Computed values

[HSE06] BaIn2Se4 (Fddd): theoretical Eg^dir = 2.67 eV, theoretical band gap in the presence of spin-orbit coupling = 2.53 eV; vs experimental value: band gap = 2.62 eV (single crystal, 11 K, optical energy gap)
[r2SCAN] NdNbO4 (C2/c) (remark: 4f levels left out): theoretical Eg^dir = 4.30 eV
[HSE06+D3] CuZn2InSe4 (I-42m): theoretical Eg^dir = 1.59 eV, theoretical band gap in the presence of spin-orbit coupling = 1.49 eV, density ρ = 5.65 g/cm³, formation energy ΔEcp relative to the most competing phases = 4 meV per atom
[HSE06] Sr2CaAlO4F (Fmmm): theoretical Eg^dir = 6.50 eV
[HSE06] orthorhombic LaScO3: theoretical Eg^dir = 5.87 eV, theoretical band gap in the presence of spin-orbit coupling = 5.85 eV, density ρ = 5.81 g/cm³, formation energy ΔEcp relative to the most competing phases = -43 meV per atom; vs experimental value: band gap = 6.0 eV (onset of optical conductivity), density = 5.786 g/cm³ (perovskite, from unit-cell volume)
[HSE06] BaYCuTe3 (Cmcm): theoretical Eg^dir = 1.52 eV, theoretical band gap in the presence of spin-orbit coupling = 0.91 eV
[HSE06] Na2Sn2Se3 (I2_13): theoretical Eg^dir = 1.30 eV, theoretical band gap in the presence of spin-orbit coupling = 1.05 eV
[HSE06] RbSn3As3 (Pnma): theoretical Eg^dir = 1.19 eV
[HSE06] Tl2ErCl5 (Pnma) (remark: 4f levels left out): theoretical Eg^dir = 4.50 eV, theoretical band gap in the presence of spin-orbit coupling = 4.19 eV
[HSE06+D3] Li2InAlTe4 (I-4): theoretical Eg^dir = 2.88 eV, theoretical band gap in the presence of spin-orbit coupling = 2.28 eV, density ρ = 4.71 g/cm³, formation energy ΔEcp relative to the most competing phases = -1 meV per atom
[HSE06] CaNb2O4 (Pbcm): theoretical Eg^dir = 2.38 eV, density ρ = 5.53 g/cm³, formation energy ΔEcp relative to the most competing phases = -96 meV per atom
[HSE06] CuHg2InSe4 (I-42m): theoretical Eg^dir = 0.25 eV, theoretical band gap in the presence of spin-orbit coupling = 0.15 eV
[HSE06] KNaSe (Pnma): theoretical Eg^dir = 3.11 eV
[r2SCAN+U] NaV3O7 (C2): theoretical Eg^dir = 1.13 eV
[HSE06] Hg2CdSeS2 (I-4m2): theoretical Eg^dir = 0.64 eV, theoretical band gap in the presence of spin-orbit coupling = 0.59 eV
[HSE06] Er2CO (C2/c) (remark: 4f levels left out): theoretical Eg^dir = 0.10 eV